{"formula": "ordered Ge0.5Si0.5O2", "sg": "No. 65", "case": "(001) biaxial strain, ε = +3%", "xc": "GGA-PBEsol", "average in-plane stress (tensile positive) [GPa]": 10.88}
{"formula": "LiIO3", "sg": "P63", "case": "+1% uniaxial strain along [0001]", "xc": "DFT-LDA", "calculated minimum direct energy gap [eV]": 2.947}
{"formula": "BC2N", "sg": "P2221", "case": "at 6 GPa", "xc": "vdW-DF2", "calculated energy gap [eV]": 2.65, "measured": "BC2N (phase not stated) at ambient pressure: band gap = 2.0 eV"}
{"formula": "In2Na2O3Se", "sg": "No. 44", "xc": "PBE+D3(BJ)", "atomic volume [Å3/atom]": 16.5}
{"formula": "ZnBaC2O6", "sg": "No. 166", "xc": "PBEsol+D3(BJ)", "remark": "without LO-TO splitting", "top zone-centre optical mode [cm-1]": 1434}
{"formula": "Ti2ZrHfBa4O12", "sg": "No. 38", "case": "+2% biaxial strain parallel to (100), zero out-of-plane strain", "xc": "GGA-PBE", "remark": "doubtful", "hole effective mass (harmonic mean over directions) [m_0]": 1.421, "energy relative to the unstrained structure [meV atom⁻¹]": 10.12}
{"formula": "BiSbTe3", "case": "sheet", "xc": "HSE06@PBE", "calculated minimum direct energy gap [eV]": 1.374}
{"formula": "SbNbBi2Br2", "sg": "P-6m2", "xc": "DFT-LDA", "atomic volume [Å3/atom]": 25.2}
{"formula": "barium indium niobate", "sg": "No. 123", "xc": "SevenNet-l3i5 (machine-learned potential)", "lowest Γ-point phonon frequency excluding acoustic modes (imaginary reported as negative) [cm-1]": -220.8}
{"formula": "Rb3CoF5", "sg": "P4/mbm", "xc": "PBE+U", "max. atomic spin moment m_s [μ_B]": 2.730}
{"formula": "ordered Si0.5Ge0.125Sn0.375", "sg": "No. 8", "case": "+1% uniaxial strain parallel to [100]", "xc": "GGA-PBEsol", "calculated energy gap [eV]": 0.00}
{"formula": "ScB4Al3N8", "sg": "No. 6", "xc": "r2SCAN meta-GGA", "remark": "doubtful", "hole effective mass (harmonic mean over directions) [m_0]": 0.929}
{"formula": "AlTc2", "sg": "No. 139", "xc": "MS2", "ΔH_f [eV/atom]": -0.42}
{"formula": "spinel tritin tetranitride", "xc": "MACE-MPA-0 (machine-learned potential)", "lowest Γ-point phonon frequency excluding acoustic modes (imaginary reported as negative) [cm-1]": 95.41}
{"formula": "HTaO3", "sg": "R-3", "xc": "DFT-LDA", "remark": "doubtful: it includes the strain energy of another functional's geometry", "ΔH_f [eV/atom]": -2.13}
{"formula": "hafnium(IV) telluride", "sg": "No. 164", "xc": "DFT-LDA", "atomic volume [Å3/atom]": 27.4}
{"formula": "Al3PAs2", "sg": "No. 36", "case": "+3% uniaxial strain parallel to [010]", "xc": "GW (G0W0 from PBE)", "calculated energy gap [eV]": 2.18}
{"formula": "Hf2Si4C5", "sg": "No. 166", "xc": "rVV10", "density of states N(E) averaged over approximately E_F ± 0.4 eV [states/eV per atom]": 0.198}
{"formula": "hexagonal trilithium antimonide", "xc": "GGA-PBEsol", "G_H [GPa]": 24.52, "Hill Young's modulus E_H [GPa]": 56.77, "C11 [GPa]": 72.87, "C12 [GPa]": 14.43, "C13 [GPa]": -0.13}
{"formula": "ZrHfS2Se2", "sg": "No. 156", "xc": "PBE+D3(BJ)", "calculated energy gap [eV]": 0.44}
{"formula": "AlB7As8", "sg": "No. 44", "xc": "LAK", "remark": "doubtful", "hole effective mass (harmonic mean over directions) [m_0]": 0.484}
{"formula": "Cu3Ir", "sg": "No. 65", "case": "at 12 gigapascals", "xc": "DFT-LDA", "atomic volume [Å3/atom]": 11.5}
{"formula": "Zn3CdS2Se2", "sg": "No. 156", "xc": "PET-OMAD-S (machine-learned potential)", "C44 [GPa]": 23.05}
{"formula": "VNb5N6", "sg": "P-6m2", "case": "+1% biaxial strain in the (11-20) plane", "xc": "GGA-PBE", "density of states N(E) averaged over approximately E_F ± 0.4 eV [states/eV per atom]": 0.278, "energy relative to the unstrained structure [meV atom⁻¹]": 3.970, "average in-plane stress (tensile positive) [GPa]": 6.156}
{"formula": "Mg2AsI", "sg": "No. 160", "case": "lattice parameters set to Mg2AsBr values", "xc": "PBE+D3(BJ)", "lowest Γ-point phonon frequency excluding acoustic modes (imaginary reported as negative) [cm-1]": 44.40}
{"formula": "MnLiCsO3", "sg": "No. 63", "xc": "PBE+U", "unit-cell parameter a [Å]": 5.505, "unit cell dimension b [Å]": 13.41, "c-axis length [Å]": 5.446}
{"formula": "BaSrTi2O6", "sg": "Pm", "case": "+0.8% biaxial strain in the (100) plane", "xc": "rigid-ion Morse (force field)", "atomic volume [Å3/atom]": 12.5}
{"formula": "PtCo", "sg": "No. 221", "xc": "MACE-MPA-0 (machine-learned potential)", "ΔH_f [eV/atom]": 0.08, "measured": "PtCo (P4/mmm): formation enthalpy = -25 kJ/mol (thermochemical compilation)"}
{"formula": "Ni2InSb", "sg": "Pmn21", "xc": "GGA-PBE", "atomic volume [Å3/atom]": 17.2}
{"formula": "Ca2P", "sg": "R-3m", "case": "-0.5% biaxial strain in the (0001) plane", "xc": "DFT-LDA", "density of states N(E) averaged over approximately E_F ± 0.2 eV [states/eV per atom]": 0.622, "average v_F [10⁵ m/s]": 2.891, "energy relative to the unstrained structure [meV atom⁻¹]": 0.200, "average in-plane stress (tensile positive) [GPa]": -0.376}
{"formula": "Ta5ZrCN5", "sg": "No. 156", "xc": "PET-MAD-S 1.6 (machine-learned potential)", "remark": "without LO-TO splitting", "top zone-centre optical mode [cm-1]": 709}
{"formula": "GaBAsP", "sg": "No. 160", "xc": "r2SCAN+rVV10", "atomic volume [Å3/atom]": 16.8}